First-principles data

SnGeTe4, sheet by GGA-PBEsol → average nearest-neighbor distance 2.829 Å, thickness d from the bottommost to the topmost atom 3.566 Å, a-axis length 3.895 Å, cell length b 6.829 Å, mean separation ⟨d⟩ between tellurium and its 3 closest neighbors 2.863 Å
MoZr2Hf2C5 (R-3m, #166), neutral Hf monovacancy, vs. pure elements, 30 atoms/cell by GGA-PBE (remark: doubtful: it includes the strain energy of another functional's geometry) → defect formation enthalpy ΔH_f 7.8 eV
ordered HgTe0.25S0.75 (P-43m, #215) by r²SCAN → transverse elastic wave velocity in the polycrystal 1.283 km s⁻¹, Debye temperature from elastic constants 141.8 K
ordered SnS1.5Te0.5(110) (Imm2, #44), film thickness 5.4 Å by GGA-PBE → average nearest-neighbor distance 2.560 Å, film thickness (nucleus to nucleus) 3.407 Å, shortest nearest-neighbor distance 2.438 Å
ordered Hf0.5Zr0.5O2(010) (Pc, #7), film thickness 10.1 Å by HSE06@PBE → theoretical band gap 5.3 eV
Pt2SSe2Te (P3m1), Cl substituting for Te, 11.1% Cl by r²SCAN (remark: doubtful) → DOS within ~0.4 eV of E_F 0.240 states/eV per atom
Al2CoCu (P4/mmm), (110) surface, 8.0 Å film by r²SCAN → DOS within ~0.2 eV of E_F 0.532 states/eV per atom
Ga2InPAs2(100) (Imm2, #44), film thickness 6.1 Å by GGA-PBEsol → specific surface energy 0.7 J/m²
SnGe (F-43m) by GGA-PBE (remark: doubtful: it includes the strain energy of another functional's geometry) → formation enthalpy 0.0 eV/atom
TiRu (R-3m, #166) by PET-OMat-S (machine-learned potential) → volume 15 Å^3/atom [observed: TiRu (Pm-3m): volume = 14.42 Å³/atom (diffraction)]
TaNb3N4 (P-6m2), (11-20) surface, 4.5 Å film by GGA-PBE → DOS within ~0.2 eV of E_F 0.709 states/eV per atom
NaSbSeTe (R3m), (11-20) surface, 4.2 Å film by SCAN → theoretical band gap 1.8 eV
ordered Ga0.75Al0.25As (P-4m2, #115), substitutional Si impurity at the Ga site (site 2 of 2), biaxial ε_∥ = +1% on (001), doping level 1/12 by SevenNet-0 (machine-learned potential) → substitutional energy 0.7 eV
K3Cl2Br (P-6m2, #187), neutral K monovacancy (next to 3 Br and 3 Cl), supercell of 24 atoms by GGA-PBE → net μ_spin per cell 1 Bohr magnetons, largest single-site spin moment (m_max) 0.225 Bohr magnetons
Al3BN4 (Cmc21, #36) by HSE → theoretical largest spacing between adjacent energy levels near the Fermi level 5.116 eV, theoretical electronic gap between occupied and empty levels 5.116 eV
B2 AlCo(110) (Pm-3m, #221), film thickness 11.9 Å by PET-OMat-S (machine-learned potential) → specific surface energy 2.1 J/m²
Si3C2Ge (Imm2), (100) surface, 7.8 Å film by GGA-PBE → theoretical lowest direct band-gap energy E_dir 0.281 eV
ordered Al0.25Ga0.75P (P-43m, #215) by MS2 → AlP–GaP mixing energy (F-43m endmembers as reference) 0.525 meV per atom
MgZn4O5 (I-4), (100) surface, 14.4 Å film by GGA-PBE → electron affinity χ 4.5 eV [observed: Zn0.8Mg0.2O (P63mc): electron affinity = 3.7 eV (film, UPS and UV-vis Tauc gap)]
β-Si3N4 (P63/m), neutral N vacancy (site 2 of 2), 28-atom cell, Si-rich by GGA-PBEsol → defect formation enthalpy ΔH_f 3.3 eV
t-ZrO2(100), film thickness 3.6 Å by GGA-PBEsol → specific surface energy 0.9 J/m² [observed: ZrO2 (tetragonal, P42/nmc): mean surface energy = 0.9 J/m² (powder, nanostructure, surface enthalpy, nanocrystalline, area from XRD crystallite size, oxide melt solution calorimetry)]
tetragonal TiPbO3 (P4mm, #99) by GGA-PBEsol → a-axis length 3.865 Å [observed: a = 3.89, c = 4.13 Å (tetragonal perovskite, 300 K, diffraction)]
CuNiCo(010) (Imm2, #44), film thickness 3.5 Å by GGA-PBE → work function φ 4.5 eV
W3S5Se (Cm, #8), 2D sheet, 1L nanosheet by HSE → theoretical lowest direct band-gap energy E_dir 2.512 eV